First-principles data

RuCrCN (space group P63mc), at 7.5 GPa; AM05; cell volume per atom: 8.7 Å^3/atom
Cs2TeSe2 (space group Cmc21, #36), +0.8% uniaxial strain along [010]; PBE; largest Cs–ligand distance in the first coordination shell: 4.254 Å; mean lateral strain ε_lat: -0.244 %
Ga4TeSeS2, sheet, +1% biaxial strain in its plane; PBEsol; mh* (harmonic average over directions): 0.203 m_0; strain energy: 1.477 meV atom⁻¹; avg. in-plane σ2D (tension > 0): 0.882 N/m
CaCu5 (space group P6/mmm), +1% biaxial strain in the (11-20) plane, other dimensions held; PBE; average DOS within approximately ±0.2 eV of the Fermi level: 0.424 states/eV per atom
Cd3Se3O10 (space group P21, #4); PBEsol; cell volume per atom: 14.3 Å^3/atom [experiment: volume 14.24 Å³/atom (293 K, diffraction)]
TaRe (space group Cmmm), -0.5% uniaxial strain along [010]; PBE; average DOS within approximately ±0.2 eV of the Fermi level: 0.501 states/eV per atom; avg. Fermi velocity vF: 7.175 10⁵ m/s; strain energy: 0.376 meV atom⁻¹; applied uniaxial stress (σ > 0 for tension): -1.643 GPa
ordered Zr0.5Ti0.5AsBr, nanosheet; PBE; work function: 4.95 eV
MgCo2O4 (space group Fd-3m); LDA; calculated min. direct gap: 0.652 eV
SrLi4CTe (space group R3m); PBE; formation energy from the elements: -0.21 eV per atom
Y2Mn2O7 (space group Fd-3m), +1.5% biaxial strain in the (001) plane; PBEsol; total magnetic moment per atom: 0.55 μ_B/atom [experiment: unstrained Y2Mn2O7 (Fd-3m): saturation moment per atom 0.4818 μB (powder, 5 K, magnetization versus field)]
NaCl-type TbN, +1.6% uniaxial strain along [111]; WC; total magnetic moment per atom: 3.10 μ_B/atom [experiment: unstrained TbN (Fm-3m): saturation moment per atom 3.15 μB (0 K)]
ordered In0.5Al0.5N (space group P3m1, #156), +1.5% biaxial strain in the (0001) plane, other dimensions held; LDA; ⟨dNN⟩: 1.957 Å; minimum first-shell distance around N: 1.867 Å; largest N–ligand distance in the first coordination shell: 2.176 Å
MoReS2Se2 (space group P-6m2); PBEsol; average DOS within approximately ±0.2 eV of the Fermi level: 0.385 states/eV per atom
Hf3WTi2N6 (space group C2/m, #12); LDA (remark: doubtful: it includes the strain energy of another functional's geometry); formation energy from the elements: -1.80 eV per atom
AuInSTe (space group I212121); rev-vdW-DF2; formation energy from the elements: -0.20 eV per atom
tetragonal PbTiO3 (space group P4mm, #99), -0.8% uniaxial strain along [001]; PBE; a-axis length: 3.848 Å; cell length c: 4.723 Å; density ρ: 7.198 g/cc; ⟨dNN⟩: 1.994 Å; minimum first-shell distance around Ti: 1.747 Å; largest Ti–ligand distance in the first coordination shell: 1.747 Å [experiment: unstrained PbTiO3 (macedonite, tetragonal perovskite, P4mm): density 7.82 g/cm³; unstrained PbTiO3 (P4mm): a = 3.9, c = 4.151 Å (diffraction)]
Zr4Co7Ge6 (space group Im-3m, #229); MACE-MPA-0 (machine-learned potential); cell volume per atom: 14.6 Å^3/atom
PbPd3S4 (space group Pmmm, #47); PBEsol; average DOS within approximately ±0.2 eV of the Fermi level: 0.359 states/eV per atom
NaO4I (space group I41/a, #88), +2.4% uniaxial strain along [110]; LDA (remark: without LO-TO splitting); maximum zone-center phonon frequency (no LO-TO splitting): 824 1/cm [experiment: unstrained NaO4I (I41/a): highest zone-centre phonon 847.3 cm⁻¹ (powder, 293 K, Raman)]
PdCoGe2 (space group Pmm2, #25); PBE; total magnetic moment per atom: 0.07 μ_B/atom
Ga5AlN6 (space group R3, #146); r2SCAN+rVV10; mh* (harmonic average over directions): 0.497 m_0
B2 RuAl, +0.5% biaxial strain in the (111) plane; PBE; cell volume per atom: 13.6 Å^3/atom [experiment: unstrained RuAl (Pm-3m): volume 13.39 Å³/atom (diffraction)]
gamma-Ge3N4 (space group Fd-3m, #227), +1% uniaxial strain along [110]; PBE; strain energy: 1.151 meV atom⁻¹; applied uniaxial stress (σ > 0 for tension): 3.930 GPa
MgPb (space group P63/mmc, #194), on the lattice of PtPb; PBEsol; in-plane ρ0 × λ (⊥ c): 9.823 10⁻¹⁶ Ω m²; out-of-plane (c-axis) ρλ product: 9.166 10⁻¹⁶ Ω m²
MgGeN2 (space group R-3m); PBE (remark: doubtful: it includes the strain energy of another functional's geometry); formation energy from the elements: -0.32 eV per atom
ordered ZnSn0.5Ge0.5O3 (space group R3, #146), +1.5% uniaxial strain along [0001]; MACE-MPA-0+D3(BJ) (machine-learned potential); cell volume per atom: 10.7 Å^3/atom
ordered Sn0.5Si0.5O2 (space group I-4, #82), +1% biaxial strain in the (110) plane, other dimensions held; HSE06@PBE; calculated E_gap: 5.06 eV
Hf2IrAgSn2 (space group R3m, #160), -1.6% uniaxial strain along [1-100]; LDA; mean lateral strain ε_lat: 0.496 %
CdGe2HfO5 (space group P3m1, #156); LDA (remark: doubtful: the gap is so narrow that the bands may be crossed or inverted); calculated min. direct gap: 0.231 eV
TaSiCSn (space group Pmm2, #25), -0.8% biaxial strain in the (001) plane; PBE; average DOS within approximately ±0.2 eV of the Fermi level: 0.510 states/eV per atom; avg. Fermi velocity vF: 4.014 10⁵ m/s; mean in-plane stress σ∥ (positive = tensile): -1.823 GPa
Mg6S5Se (space group P3m1, #156); PBEsol; lowest zone-center optical phonon frequency (negative if imaginary): 37.37 1/cm; direction-averaged optical dielectric constant: 4.230; n_avg (long-wavelength limit, mean over directions): 2.057; birefringence Δn (ne − no): 0.004
TaCu (space group Pm-3m, #221), started as P4/mmm; PBE; bulk modulus B: 187 GPa